PBEsol run on trigonal Ga3P2As (space group P3m1) (remark: doubtful) finished: conduction-band effective mass = 0.09 m0
BLYP run on layered lithium cobalt oxide (space group R-3m), -0.5% biaxial strain in the (11-20) plane finished: average volume per atom = 8.5 Å³ per atom; vs experimental value: unstrained LiCoO2 (R-3m): volume 8.06 Å³/atom (diffraction)
PBEsol run on R-phase bismuth ferrite, +1.5% biaxial strain in the (0001) plane, other dimensions held (remark: doubtful) finished: E_strained − E_unstrained = 5.305 meV/atom
r²SCAN run on orthorhombic CaSrTi2O6 (space group Pmm2), -1.5% biaxial strain in the (001) plane finished: average volume per atom = 11.8 Å³ per atom
r²SCAN run on HgSnCO (space group R3m), +1.8% shear strain between [1-100] and [0001] (remark: without LO-TO splitting) finished: highest-frequency Γ mode without LO–TO splitting = 602 cm-1
PBE run on tetragonal LiNaO2 (space group P4/mmm) finished: formation energy = -0.63 eV per atom
LDA run on SnBr4 (space group P21/c), at 6 GPa finished: direction-averaged hole mass m_h (harmonic mean) = 0.670 m0
SevenNet-l3i5 (machine-learned potential) run on rhombohedral Pt2Ru2GeSi (space group R3m) finished: Voigt–Reuss–Hill shear modulus = 51.05 GPa, Young's modulus (Voigt–Reuss–Hill average) = 141.0 GPa, ν_H = 0.381, polycrystalline longitudinal elastic wave velocity v_l = 4.697 km/s, transverse sound velocity v_t of the polycrystalline aggregate = 2.061 km/s, elastic Debye temperature θ_D = 275.2 K